Computed values

PBE run on BaSrHfPbO6 in Pmm2 finished: average volume per atom = 15.2 Å³ per atom
PBEsol run on SnSi2Ge3 in P3m1, +0.5% equibiaxial strain in (0001) finished: average volume per atom = 23.8 Å³ per atom
rev-vdW-DF2 run on rock-salt tantalum monocarbide, ε_[111] = +2%, uniaxial finished: average volume per atom = 11.2 Å³ per atom; vs expt.: unstrained TaC (Fm-3m): volume = 11.04 Å³/atom (diffraction)
PBEsol run on Hf5CuSn3 in P63/mcm, +2% equibiaxial strain in (0001) finished: average volume per atom = 20.5 Å³ per atom
r²SCAN run on Nb2CrSi6 in C222 finished: average volume per atom = 13.7 Å³ per atom
r²SCAN run on TiRu3O8 in Immm, +1.6% equibiaxial strain in (001) finished: average volume per atom = 10.8 Å³ per atom
CHGNet 0.3.0 (machine-learned potential) run on Nb2Mo5 in Fmmm, ε_[100] = +1%, uniaxial finished: average volume per atom = 16.5 Å³ per atom
SevenNet-0 (machine-learned potential) run on Al3N2P in Imm2 finished: average volume per atom = 13.2 Å³ per atom
PBEsol run on SnGeSi2O8 in C2, +2.4% biaxial strain in the (001) plane finished: average volume per atom = 16.0 Å³ per atom
PBE run on NiCoB2 in Pmn21 finished: average volume per atom = 7.9 Å³ per atom
rev-vdW-DF2 run on TaWO4 in P-6m2 finished: average volume per atom = 12.0 Å³ per atom
LDA run on LiSbS2 in Pmmm, at 8 GPa finished: average volume per atom = 19.0 Å³ per atom
SevenNet-0 (machine-learned potential) run on In2GaAlS6 in Cm finished: average volume per atom = 21.6 Å³ per atom
Tersoff (force field) run on ordered Ge0.125Si0.875 in R3, +1.6% equibiaxial strain in (0001) finished: average volume per atom = 19.0 Å³ per atom
MACE-MPA-0 (machine-learned potential) run on PbGeO2 in Cmc21 finished: average volume per atom = 17.6 Å³ per atom
PBE run on ordered Ni2Si0.25Ge0.75 in P-6m2 finished: average volume per atom = 11.7 Å³ per atom